| crystal | symmetry | system | theory | remark | result | experimental value |
|---|---|---|---|---|---|---|
| Ni5Ba6O15 | R32, #155 | - | PBEsol+DMFT | - | long-time d-shell moment in the paramagnet (maximum over sites) 1.924 Bohr magnetons; max. instantaneous d moment 1.950 Bohr magnetons | - |
| AlPt4La2Ge3 | P-4m2, #115 | neutral platinum vacancy (V_Pt) (site 3 of 3), 30-atom supercell, referenced to the pure elements | DFT (r2SCAN) | - | formation energy 2.94 eV | - |
| GaAl3Pt10Y2 | Amm2, #38 | - | SOGGA11 | doubtful: it includes the strain energy of another functional's geometry | energy of mixing ΔE_mix (reference states: YPt5Al2 and YPt5Ga2, both in space group I4/mmm) 0.794 meV atom⁻¹ | - |
| Rh3Ru4 | P63/m, #176 | - | PET-OMat-S (machine-learned potential) | - | E_f 0.00 eV atom⁻¹ | - |
| ZnCd2S2Te | Imm2, #44 | (100)-oriented surface, film 4.1 angstroms in thickness | MACE-MPA-0 (machine-learned potential) | - | surface energy σ 0.18 J/m² | - |
| HgSrGeSe4 | Ama2, #40 | chlorine on the selenium site (Cl_Se) (site 1 of 3), on 1 of 16 sublattice sites | DFT (PBEsol) | - | calculated widest band gap in the vicinity of the Fermi level 0.859 eV; calculated energy gap between occupied and unoccupied states 0.000 eV | undoped HgSrGeSe4 (Ama2): optical gap 2.42 eV (at an unstated temperature) |
| magnesium boron nitride (Mg3BN3) | P4/mmm, #123 | (110)-oriented surface, film 10.9 angstroms in thickness | DFT (PBEsol) | - | CBM depth below vacuum 3.32 eV | - |
| ThP2S6 | P42/m, #84 | neutral sulfur vacancy (V_S) (2-fold site), 36 atoms/cell | DFT (PBEsol) | - | calculated widest band gap in the vicinity of the Fermi level 2.105 eV; calculated energy gap between occupied and unoccupied states 2.105 eV | - |
| PtCuAl6 | P4/mmm | Ga substituting for Al (site 1 of 3), 1 in 24 | DFT (PBEsol) | - | substitution energy 0.04 eV | - |
| MgCd4BeS3Te3 | Cm | - | hybrid DFT (HSE06) | - | calculated E_g 1.83 eV | - |
| fct iron platinum | - | - | DFT (PBEsol) | - | a 2.684 Å; c lattice constant 3.717 Å; D_calc 15.56 g/cc; average nearest-neighbor distance ⟨d_NN⟩ 2.656 Å; mean nearest-neighbour (NN) distance of platinum for a coordination number of 12 2.665 Å | a = 2.72, c = 3.72 Å (tetragonal, primitive tetragonal cell, X-ray powder diffraction); FePt (tetraferroplatinum, tetragonal, P4/mmm): density 15.16 g/cm³ |
| orthorhombic CaGe2O5 | - | copper on the germanium site (Cu_Ge) (5-fold site), on 1 of 8 sublattice sites | PBEsol+U | - | net spin magnetic moment per cell 1 Bohr magnetons; maximum local spin moment 0.633 Bohr magnetons | - |